DFT results

## triclinic Zn4Si3GeN8 (space group P1)
LDA results
calculated band gap E_g: 3.4 eV

## trigonal cobalt zinc germanide Co2ZnGe2 (space group P-3m1), in the Co2SiGe2 lattice
r2SCAN results
density of states N(E) averaged over approximately E_F ± 0.2 eV: 0.531 states/eV per atom

## orthorhombic Ag2TiSeTe2 (space group Cmc21), in the Ag2SnSeTe2 lattice
PET-OMat-S (machine-learned potential) results
lowest zone-center optical phonon frequency (negative if imaginary): 22.24 cm^-1

## SrCaS2 (space group R-3m)
PET-MAD-S 1.6 (machine-learned potential) results
atomic volume: 25 Å³ per atom

## Ge3C (space group P-3m1)
GFN1-xTB (tight binding) results
Θ_D (elastic): 316.1 K

## HfTiMo6 (space group Cmmm)
HSE06 results
atomic volume: 16 Å³ per atom

## monoclinic ZrSeTe (space group C2/m), under uniaxial strain of -0.8% in the [100] direction
r²SCAN+SOC results
density of states N(E) averaged over approximately E_F ± 0.2 eV: 0.107 states/eV per atom

## tetragonal potassium sodium magnesium arsenide KNaMg2As2 (space group P4mm)
LDA results
formation energy: -0.7 eV/atom

## SnSeTe (space group P3m1)
rVV10 results
crystal density: 6.151 g/cm^3
average nearest-neighbor distance: 2.970 Å
lattice parameter a: 4.265 Å
unit-cell parameter c: 5.574 Å
average nearest-neighbor distance at the 6-coordinate Sn site: 2.989 Å

## tetragonal Au-In-Ag compound AuInAg2 (space group P4mm)
r²SCAN+D3(BJ)-ATM results
formation energy: -0.1 eV/atom

## rhombohedral ordered GaTe0.5S0.5 (space group R3m)
r2SCAN results
lowest zone-center optical phonon frequency (negative if imaginary): 69.69 cm^-1

## hexagonal zirconium tungsten nitride Zr2WN (space group P63/mmc)
PBEsol results
calculated band gap E_g: 0.0 eV

## tetragonal V-Ag-Ga compound V2AgGa (space group P4/mmm)
PBEsol results
calculated band gap E_g: 0.0 eV

## orthorhombic indium gallium nitride In5GaN6 (space group C222)
PBEsol results
Θ_D (elastic): 397.9 K

## LuTaO4 (space group I41/a)
r2SCAN results
crystal density: 9.803 g/cm^3
average nearest-neighbor distance: 1.948 Å
lattice parameter a: 5.134 Å
unit-cell parameter c: 10.79 Å
mean Ta–neighbor distance (4 nearest neighbors): 1.880 Å
experiment: LuTaO4 (phase not stated): density = 9.75 g/cm³

## cubic Zr-Co-Bi compound ZrCoBi (space group F-43m)
r2SCAN results
atomic volume: 20 Å³ per atom

## trigonal strontium lanthanum gold phosphide SrLaAu2P2 (space group P-3m1), in the SrLaPt2P2 lattice
WC results
density of states N(E) averaged over approximately E_F ± 0.2 eV: 0.364 states/eV per atom

## hexagonal molybdenum vanadium carbide MoVC2 (space group P63/mmc)
r2SCAN results
ρ(300 K): 52 μΩ·cm

## trigonal ordered Si0.5Ge0.25Sn0.25 (space group P3m1)
r2SCAN results
atomic volume: 24 Å³ per atom

## BeHg4Se5 (space group I-4)
r2SCAN results
lattice parameter a: 9.395 Å
unit-cell parameter c: 5.987 Å
crystal density: 7.581 g/cm^3
average nearest-neighbor distance: 2.458 Å

## monoclinic Fr2Li2Hg2TeSe3 (space group C2)
vdW-DF-cx results
orientationally averaged effective hole mass (harmonic average): 0.392 m_e

## scheelite-type HfSiO4
r2SCAN results
remark: without LO-TO splitting
highest optical phonon frequency at Γ: 900 cm^-1
experiment: HfSiO4 (I41/amd): highest zone-centre phonon = 1022 cm⁻¹ (powder, Raman spectroscopy)

## rhombohedral ordered Mg0.2Cd0.8Se (space group R3m), under biaxial strain of -2.4% in the (0001) plane
r2SCAN results
remark: without LO-TO splitting
highest optical phonon frequency at Γ: 311 cm^-1

## Rb2AuCl (space group R3m)
PBEsol results
electron band mass: 0.42 m_e

## rhombohedral CuInAl3GaSe8 (space group R3m)
SevenNet-0 (machine-learned potential) results
remark: without LO-TO splitting
highest optical phonon frequency at Γ: 321 cm^-1

## rhombohedral cadmium zinc gallium oxide CdZnGa4O8 (space group R3m)
PBEsol results
calculated E_g^dir: 0.856 eV

## rhombohedral copper scandium aluminum oxide Cu2ScAlO4 (space group R-3m), 2/2 SL
PET-MAD-S 1.6 (machine-learned potential) results
orientation-averaged phonon thermal conductivity at 300 K: 16.54 W/m-K
in-plane (⊥ c) lattice thermal conductivity at 300 K: 13.61 W/m-K
lattice thermal conductivity in the c direction at 300 K: 22.40 W/m-K
isotopically pure lattice thermal conductivity κ_pure at 300 K, averaged over x, y and z: 16.73 W/m-K

## rhombohedral Ir-Sn-Pb compound Ir3Sn2Pb (space group R32)
PET-OMat-S (machine-learned potential) results
formation energy: -0.1 eV/atom

## Ca6Se3O2 (space group C2/m)
r2SCAN results
calculated band gap E_g: 0.2 eV

## trigonal HfPtSSe3 (space group P3m1)
rMGGAC results
calculated E_g^dir: 1.581 eV

## monoclinic HfO2, under +3.38% shear between [001] and [010]
r2SCAN results
energy difference ΔE with respect to the unstrained lattice: 4.144 meV per atom
shear stress: 3.386 GPa

## trigonal GaAlSeS (space group P3m1), under biaxial strain of -2% in the (0001) plane
r²SCAN+rVV10 results
energy difference ΔE with respect to the unstrained lattice: 8.230 meV per atom
direction-averaged in-plane stress σ_ip (positive for tension): -2.893 GPa